SevenNet-l3i5 (machine-learned potential) run on Ru2Cu3 [R-3m] finished: wavenumber of the lowest-lying optical phonon at the Brillouin zone centre (negative if imaginary) = 43.94 1/cm
rev-vdW-DF2 run on TaWTe4 [P-6m2] finished: volume = 26.2 Å³/atom
r2SCAN run on CoPdNi [P3m1] finished: magnetic moment = 1.00 μB per atom
PBEsol run on gamma-TaNO, +0.75% uniaxial strain along [010] finished: strain energy E_s = 0.680 meV per atom, uniaxial stress (tension positive) = 2.297 GPa
PBEsol run on Hf2VN3 [Immm], spins ferromagnetic finished: lattice parameter a = 3.113 Å, b = 4.416 Å, unit cell dimension c = 9.271 Å, mass per unit volume = 11.72 g/cm³, avg. NN distance r_NN = 2.172 Å
PBE run on La2ScGaO6 [P4/mmm] (remark: doubtful: it includes the strain energy of another functional's geometry) finished: E_form = -3.04 eV per atom
r2SCAN run on ordered Hf0.75Ti0.25O2 [I-42m], +2.4% uniaxial strain along [110], other dimensions held finished: calculated min. direct gap = 3.877 eV
HSEsol run on ScYO3 [P3m1] finished: calculated E_g = 5.33 eV [observed: ScYO3 (amorphous): band gap 6.0 eV (film)]
LDA+U run on MnZnOS [P3m1], -2.25% uniaxial strain along [0001] finished: largest on-site spin moment = 4.523 Bohr magnetons
vdW-DF-cx run on Y2Ni2BiSb [R3m] (remark: doubtful: it includes the strain energy of another functional's geometry) finished: E_form = -0.79 eV per atom
PBE run on Tb2Fe15Ga2C3 [R-3m] finished: E_form = -0.13 eV per atom
PBEsol run on MgPbSSe [R3m], -2.4% biaxial strain in the (11-20) plane, other dimensions held finished: calculated E_g = 0.54 eV
PBEsol run on PbSn [R-3m], started as CuPt type finished: density of states within about 0.2 eV of the Fermi energy = 0.519 states/eV per atom, energy relative to the P4/mmm phase = -115.3 meV per atom
PBEsol run on W3Hf5Si6Ge2 [Pmm2] finished: density of states within about 0.4 eV of the Fermi energy = 0.448 states/eV per atom
HSE06 run on YLuO3 [R3c] finished: calculated E_g = 6.04 eV
PET-OMAD-S (machine-learned potential) run on CsGeClI2 [Pmmm] (remark: without LO-TO splitting) finished: maximum zone-center phonon frequency (no LO-TO splitting) = 144 1/cm
r2SCAN run on Lu4Ti3O12 [R-3], -1% biaxial strain in the (0001) plane finished: lattice parameter a = 5.327 Å, unit cell dimension c = 25.63 Å, mass per unit volume = 8.189 g/cm³, avg. NN distance r_NN = 1.986 Å, minimum first-shell distance around Ti = 1.919 Å, maximum distance from Ti to its first-shell neighbors = 2.002 Å
LAK run on 2H-WS2, -2.25% uniaxial strain along [11-20], other dimensions held finished: direction-averaged hole mass m_h (harmonic mean) = 0.669 mₑ [observed: WS2 (single layer, P63/mmc): hole mass 0.4 m_e (monolayer, film, 110 K, ARPES)]
PBE run on cubic PbHfO3, started as Pmmm finished: E_form = -2.53 eV per atom
r2SCAN run on Ca2SnTiO6 [Pmm2] finished: E_form = -2.86 eV per atom
HSE06 run on ThSn2O6 [P-31m] finished: calculated E_g = 5.02 eV
PBE+D3(BJ) run on ordered W0.5Mo0.5O2 [P-6m2], -1% biaxial strain in the (0001) plane finished: direction-averaged hole mass m_h (harmonic mean) = 0.498 mₑ, mean biaxial stress (tension positive) = -7.006 GPa
PBE run on HCdSeCl [P63mc] finished: volume = 24.5 Å³/atom
PBE0 run on ordered AlTe0.25Se0.5S0.25 [P3m1], +0.75% biaxial strain in the (0001) plane finished: calculated min. direct gap = 2.807 eV
PBE run on rocksalt TiN finished: volume = 9.6 Å³/atom [observed: volume 9.49 Å³/atom (diffraction)]
HSE06@PBE run on ordered Cd0.5Mg0.5Se [P3m1] finished: calculated E_g = 2.24 eV
r2SCAN+D4 run on MgZn6O7 [Imm2] finished: electron effective mass = 0.21 mₑ
PBEsol run on ordered Hf0.5Ti0.5Ge0.5Si1.5 [C2], +0.5% uniaxial strain along [100] finished: lattice parameter a = 4.962 Å, b = 8.439 Å, unit cell dimension c = 5.023 Å, mass per unit volume = 6.954 g/cm³, avg. NN distance r_NN = 2.597 Å, minimum first-shell distance around Ge = 2.591 Å
PBEsol run on TiMoNi2Si2 [Pmc21] finished: mass per unit volume = 6.990 g/cm³, avg. NN distance r_NN = 2.358 Å, lattice parameter a = 3.587 Å, b = 6.956 Å, unit cell dimension c = 6.043 Å, average of the 4 shortest interatomic distances from the Ni site = 2.285 Å
LDA run on TaWC2 [R-3m], +2.25% shear strain between [11-20] and [0001] finished: avg. NN distance r_NN = 2.162 Å, minimum first-shell distance around W = 2.156 Å, maximum distance from W to its first-shell neighbors = 2.197 Å
PBE run on Au6InSn [Pmm2], on the lattice of Cu6InSn finished: avg. NN distance r_NN = 2.661 Å, average of the 12 shortest interatomic distances from the Au site = 2.817 Å
PBEsol run on BaAl2HfO6 [R32], at 6 GPa finished: volume = 10.4 Å³/atom